First-principles data

rhombohedral LiInF₄ [R-3m, no. 166] by PET-MAD-S 1.6+D3(BJ) (machine-learned potential) => isotropic shear modulus μ (Hill approximation) 24.76 GPa, E_VRH 66.76 GPa, C11 143.3 GPa, C12 70.36 GPa, C13 47.64 GPa, C33 80.77 GPa
Ti2N2O [Cmc21], -1% uniaxial strain along [001] by GGA-PBE => electron effective mass 0.96 m_0
orthorhombic InAlPAs [Pmm2, no. 25] by HSE06@PBE => computed band gap 1.79 eV
Li5PS4Cl2 [Amm2], +1.5% uniaxial strain along [010] by r²SCAN => electron effective mass 1.19 m_0
orthorhombic RuCo₂NiSi₈ [Cmmm, no. 65], at a pressure of 2.5 GPa by CHGNet 0.3.0 (machine-learned potential) (remark: doubtful: it relaxed to a cell whose proportions differ from the given one's by over 8%) => V/N 13.4 Å³/atom
orthorhombic Si₃Ge₅ [Pmm2, no. 25], -1.5% (100) biaxial strain by r²SCAN => strain energy 6.299 meV atom⁻¹, mean in-plane stress σ∥ (positive = tensile) -3.001 GPa
WMo₂S₄TeSe, isolated sheet, in-plane εxx = εyy = -1.5% by GFN1-xTB (tight binding) => computed band gap 1.64 eV
monoclinic MgCuZn₂O₄ [Cm, no. 8] by GGA-PBEsol => E_form -1.50 eV/atom
L12 LaSn3 [Pm-3m] by r²SCAN => V/N 27.6 Å³/atom [expt.: volume 27.17 Å³/atom (diffraction)]
half-Heusler HfNiPb by GGA-PBEsol (remark: doubtful: the gap is so narrow that the bands may be inverted) => electron effective mass 0.50 m_0
rock-salt KF, ε = +1.5% along [111], all other strain components zero by GGA-PBEsol => strain energy 0.318 meV atom⁻¹, σ_uniaxial (tensile > 0) 0.766 GPa
rhombohedral In₃Al₄P₃As₄ [R3m, no. 160], at a pressure of 4.5 GPa by GGA-PBEsol => direction-averaged hole mass mh (harmonic mean) 0.261 m_0
monoclinic ScGaAl₂O₆ [Cm, no. 8] by MACE-MPA-0 (machine-learned potential) => E_form -2.98 eV/atom
alpha-CdSO₄, +3% (001) biaxial strain by GGA-PBE => longest O bond length in the first coordination shell 1.514 Å, (001) out-of-plane strain -2.504 %
tetragonal PtPdNi₂ [I-4m2, no. 119] by PET-OMat-S (machine-learned potential) => lowest zone-center optical phonon frequency (negative if imaginary) 140.3 cm^-1
orthorhombic HfZrSi₂O₈ [Amm2, no. 38], at a pressure of 3 GPa by GLLB-SC => electron effective mass 0.43 m_0